Computed values

triclinic C19H12Cl2N2O4 (space group P-1) by r²SCAN+rVV10 => V/N 11 Å^3/atom
Cs4KMn3Br12 (space group Im-3m) by r²SCAN+U+rVV10 => V/N 33 Å^3/atom
monoclinic KTl2InF6 (space group P21/c) by r2SCAN meta-GGA => V/N 19 Å^3/atom
triclinic TlPuH2Cl8 (space group P-1) by r²SCAN+rVV10 => V/N 27 Å^3/atom
Cs7Ca4(N3)15 (space group P-1) by r2SCAN meta-GGA => V/N 18 Å^3/atom [measured: volume = 17.97 Å³/atom (diffraction)]
cubic Hf2FeIr (space group Fm-3m) by r2SCAN meta-GGA => V/N 17 Å^3/atom
monoclinic Ba3Sn2P4 (space group P21/c) by r²SCAN+rVV10 => V/N 31 Å^3/atom [measured: volume = 30.63 Å³/atom (diffraction)]
tetragonal PaUAs4 (space group P4mm) by r2SCAN meta-GGA => V/N 22 Å^3/atom
orthorhombic C5H2AgN5 (space group Pna21) by r²SCAN+rVV10 => V/N 11 Å^3/atom [measured: volume = 11.44 Å³/atom (293 K, diffraction)]
cubic Er3Ga5O12 (space group Ia-3d) by r2SCAN meta-GGA => V/N 11 Å^3/atom [measured: volume = 11.50 Å³/atom (diffraction)]
monoclinic C12H20N2OSi (space group P21) by r²SCAN+rVV10 => V/N 8 Å^3/atom
rhombohedral Li8RhO6 (space group R-3) by r2SCAN meta-GGA => V/N 8 Å^3/atom
monoclinic C14H10N6O4Zn (space group Cc) by r²SCAN+rVV10 => V/N 11 Å^3/atom
hexagonal Zr2VMn3 (space group P63/mmc) by r2SCAN meta-GGA => V/N 17 Å^3/atom
orthorhombic KHgI3·H2O (space group Pna21) by r²SCAN+rVV10 => V/N 28 Å^3/atom
trigonal Ti3VC2P2 (space group P3m1) by r2SCAN meta-GGA => V/N 12 Å^3/atom
tetragonal NiAgAu4 (space group P4/mmm) by r2SCAN meta-GGA => V/N 16 Å^3/atom
tetragonal SrTiIr2Al (space group I-4m2) by r2SCAN meta-GGA => V/N 19 Å^3/atom
orthorhombic CaNiGa4 (space group Cmcm) by r2SCAN meta-GGA => V/N 17 Å^3/atom
tetragonal CoAu3Zn4 (space group P4/mmm) by r2SCAN meta-GGA => V/N 15 Å^3/atom
orthorhombic Sr3Pd2Ga (space group Pnma) by r2SCAN meta-GGA => V/N 29 Å^3/atom
tetragonal HfPt12Sn3 (space group P4/mmm) by r2SCAN meta-GGA => V/N 16 Å^3/atom
monoclinic Cs6AlAs3 (space group P21/m) by r²SCAN+rVV10 => V/N 38 Å^3/atom
monoclinic CaFe3Si4O12 (space group C2) by r²SCAN+U => V/N 11 Å^3/atom